Computed values

With HSE06, we obtain for CaYSeS (space group R3m) a calculated E_gap of 0.0 eV.

Calculations on a (0 1 0)-oriented ordered In0.4Ga0.6As0.6Sb0.4 surface (space group Cm) (4.2 Å thin film) with HSE06 yield a calculated E_gap of 1.9 eV.

Calculations on B19 TiPd (space group Pmma) with PBEsol yield a calculated E_gap of 0.0 eV.

When bulk GeP (C2/m) is measured, the band gap is 0.9 eV. With HSE06, we obtain for the (110) surface of tetragonal GeP (space group I4mm) (10.0 Å film) a calculated E_gap of 0.0 eV.

With HSE06, we obtain for the (100) surface of Au8In (space group C2/m) (4.3 Å film) a calculated E_gap of 0.0 eV.

With r2SCAN+rVV10, we obtain for PtPd2Te3Se3 (space group R3) a calculated E_gap of 0.0 eV.

With LDA, we obtain for a (1 0 0)-oriented Ba2OHI surface (space group C2/m) (18.2 Å thin film) a calculated E_gap of 3.0 eV.

Calculations on MnFe4PtNi4 (space group P4mm) with BEEF-vdW yield a calculated E_gap of 0.0 eV.

With HSE06, we obtain for TaWIr3Co3 (space group Amm2) a calculated E_gap of 0.0 eV.

Calculations on ScInGaCrO6 (space group R3) with HSE06 yield a calculated E_gap of 4.0 eV.

Calculations on the (110) surface of Pt3Cu (space group P4/mmm) (7.7 Å film) with PBEsol yield a calculated E_gap of 0.0 eV.

Calculations on the (10-10) surface of La2RuCo3 (space group P63/mmc) (8.9 Å film) with HSE06 yield a calculated E_gap of 0.0 eV.

Calculations on a (11-20)-oriented BaCu surface (space group R-3m) (6.6 Å thin film) with rev-vdW-DF2 yield a calculated E_gap of 0.0 eV.

Calculations on a 2D sheet of WMo2S6 (space group Cm) (thickness of 2 layers) with GW (G0W0@r2SCAN) yield a calculated E_gap of 1.9 eV.

As measured, TiFe2Si (full Heusler L2_1, Fm-3m) has a band gap of 0.4 eV (film, 300 K, optical absorption). With BEEF-vdW, we obtain for a (1 1 0)-oriented L21 TiFe2Si surface (8.0 Å thin film) a calculated E_gap of 0.0 eV.

Calculations on the (100) surface of PdAu2Zn6 (space group C2/m) (16.7 Å film) with HSE06 yield a calculated E_gap of 0.0 eV.